## zinc-blende SiC, carriers: holes
a thermal average over PBEsol's bands (fitted to HSE06's, with spin-orbit coupling) results
holes' conductivity mass on HSE06's bands: 0.696 mₑ

## SnAl$_{4}$BaTe$_{8}$ (C2)
PBE0 results
computed band gap: 2.86 eV

## Nb2ON2F (Fmmm)
r2SCAN, from the optical spectrum results
plasma energy of the free electrons: 2.89 eV

## Sc4SbSeBr4 (P-3m1)
DFT-r2SCAN results
density: 4.40 g/cm³
energy above competing phases: 11 meV/atom
cohesive energy: 4.32 eV/atom
states at Fermi level: 0.42 per eV per atom

## Ti6NbCN6 (P63/mmc)
DFT-r2SCAN results
formation energy: -1.73 eV/atom

## rock-salt SnSe
HSEsol results
formation energy: -0.42 eV/atom
observed: SnSe (Pnma): formation enthalpy -92 kJ/mol (298 K)

## Sc2O2S (P63/mmc)
DFT-HSE06 results
computed least direct gap: 3.78 eV

## Al$_{2}$Zr$_{5}$SiN (C2/m)
DFT-r2SCAN results
density: 5.68 g/cm³
energy above competing phases: 49 meV/atom
cohesive energy: 5.93 eV/atom
states at Fermi level: 0.52 per eV per atom

## Tl2Ba2Bi2Mg11F34 (P-1)
DFT-r2SCAN results
density: 5.06 g/cm³
energy above competing phases: 30 meV/atom
cohesive energy: 4.72 eV/atom

## Ba$_{2}$RuC$_{18}$H$_{18}$Cl$_{6}$ (P-1)
r2SCAN+rVV10 results
volume: 11.2 Å³/atom

## AlAuZn$_{2}$Te$_{4}$ (I-42m)
r2SCAN+rVV10 results
density: 6.23 g/cm³
energy above competing phases: 31 meV/atom
cohesive energy: 3.01 eV/atom

## ordered Mg$_{2}$Cd$_{0.5}$Zn$_{0.5}$As$_{2}$ (I4$_{1}$cd), temperature: 300
Boltzmann equation in PET-MAD, on a structure that the potential relaxed and DFT didn't results
share of the lattice thermal conductivity that is tunnelling between modes at 300 K by the Boltzmann equation in a learned potential: 35.39 %
share of the heat-carrying phonons' scattering that is by four-phonon collisions at 300 K by the Boltzmann equation in a learned potential: 6.1 %
free path beyond which half of the heat is carried at 300 K by the Boltzmann equation in a learned potential: 39.2 nm
lattice thermal conductivity along a at 300 K by the Boltzmann equation in a learned potential: 0.90 W/(m K)
lattice thermal conductivity along b at 300 K by the Boltzmann equation in a learned potential: 0.90 W/(m K)
lattice thermal conductivity along c at 300 K by the Boltzmann equation in a learned potential: 0.76 W/(m K)

## (10-14) calcite-type CrBO$_{3}$ surface
DFT-r2SCAN results
ionization potential: 6.50 eV

## CuVO2 (R-3m), temperature: 300
Boltzmann equation in PET-OMat, on a structure that the potential relaxed and DFT didn't results
share of the lattice thermal conductivity that is tunnelling between modes at 300 K by the Boltzmann equation in a learned potential: 1.16 %
share of the heat-carrying phonons' scattering that is by four-phonon collisions at 300 K by the Boltzmann equation in a learned potential: 17.4 %
free path beyond which half of the heat is carried at 300 K by the Boltzmann equation in a learned potential: 18.4 nm
lattice thermal conductivity along a at 300 K by the Boltzmann equation in a learned potential: 13.55 W/(m K)
lattice thermal conductivity along b at 300 K by the Boltzmann equation in a learned potential: 13.55 W/(m K)
lattice thermal conductivity along c at 300 K by the Boltzmann equation in a learned potential: 23.08 W/(m K)

## SnAlIn$_{3}$LiSb$_{3}$ (Cm)
r2SCAN with the gap of HSE06, with independent particles results
film's extinction coefficient k at 365 nm: 2.62
film's refractive index n at 365 nm: 3.83

## CuNb$_{2}$Hf (P4/nmm)
DFT-r2SCAN results
formation energy: -0.06 eV/atom

## Mo$_{2}$La$_{5}$O$_{12}$ (C2)
r2SCAN+U results
formation energy: -3.28 eV/atom

## α-GeTe (R3m), carriers: holes
a thermal average over PBEsol's bands (fitted to HSE06's, with spin-orbit coupling) results
holes' conductivity mass on HSE06's bands: 0.180 mₑ

## Na4WO5 (P-1)
DFT-r2SCAN results
formation energy: -2.17 eV/atom

## PtOs$_{4}$Re$_{3}$ (P-6m2)
DFT-r2SCAN results
formation energy: -0.12 eV/atom

## MgSi$_{12}$C$_{12}$ (P-6m2)
DFT-HSE06 results
computed least direct gap: 2.77 eV

## InPaO3 (Pm-3m)
r2SCANh results
remark: without LO-TO splitting
highest zone-center phonon: 407 cm-1

## hexagonal Ge$_{5}$Sb$_{2}$Te$_{8}$
DFT-HSE06 results
computed least direct gap: 0.52 eV

## MgNa$_{3}$P (P-3m1)
DFT-r2SCAN results
magnetic moment: 0.00 μB/atom

## FeGaN2 (Pna21)
DFT-r2SCAN results
volume: 11.4 Å³/atom

## TiHfSc (Ama2)
DFT-r2SCAN results
remark: the magnetic order is undecided
magnetic moment: 0.00 μB/atom

## tetragonal Y$_{2}$Ge$_{2}$O$_{7}$
the Bethe-Salpeter equation (on r2SCAN's bands, from G0W0's gap) results
computed photon energy of the first bright exciton (counted from G0W0's gap): 6.18 eV

## (001) Al$_{4}$AgNaK$_{2}$S$_{8}$ surface (P2$_{1}$/c)
r2SCAN+rVV10 results
remark: perhaps lowered by a distortion
surface energy: 0.69 J/m2

## MoScBC (Cmcm)
DFT-PBEsol results
shear modulus: 152 GPa
Young's modulus: 373 GPa

## CdTe2 (Pnnm)
DFT-HSE06 results
computed band gap: 0.46 eV
observed: CdTe2 (Pa-3): band gap 1.08 eV (film, indirect gap)

## ZnCu$_{2}$SiSe$_{4}$ (I-42m), carriers: electrons
PBEsol, with the gap widened to HSE06's results
electronic permittivity with the gap widened to HSE06's: 8.0
static permittivity with the gap widened to HSE06's: 10.3

## (10-11) Ni$_{2}$CoFe$_{4}$ surface (R-3m)
DFT-r2SCAN results
surface energy: 2.56 J/m2